Simulation summary

- MgCu2GeSe4 (space group I-4): PET-OMAD-S (machine-learned potential) lowest optical phonon frequency at Γ (imaginary shown as negative) 59.60 cm^-1
- In3GaSb4 (space group P4/mmm): r2SCAN meta-GGA E_form -0.01 eV per atom
- LaBi2O4Cl (space group P4/mmm), -0.5% biaxial strain in the (001) plane: PBEsol+D3(BJ)-ATM computed bandgap 1.18 eV [measured: unstrained LaBi2O4Cl (P21/c): band gap 2.79 eV (powder, optical absorption edge)]
- Cu5Pt3 (space group P4/mmm): SevenNet-l3i5 (machine-learned potential) (remark: without LO-TO splitting) highest Γ-point phonon frequency 212 cm^-1
- CaTiPb2O6 (space group P4mm), (001)-plane biaxial strain: +1.5%, cell clamped out of plane: PET-OMat-S (machine-learned potential) total energy per atom referenced to zero strain 4.238 meV per atom, mean in-plane stress σ∥ (positive = tensile) 2.842 GPa
- NbW3Se7Te (space group P3m1): rev-vdW-DF2 E_form -0.55 eV per atom
- AlN (space group F-43m), at 9 GPa: evGW0@r²SCAN computed bandgap 5.33 eV [measured: AlN (zincblende, F-43m) at ambient pressure: band gap 5.34 eV]
- PdNi3 (space group C2/m), FM spin arrangement: DFT-LDA (remark: doubtful: it includes the strain energy of another functional's geometry) E_form 0.07 eV per atom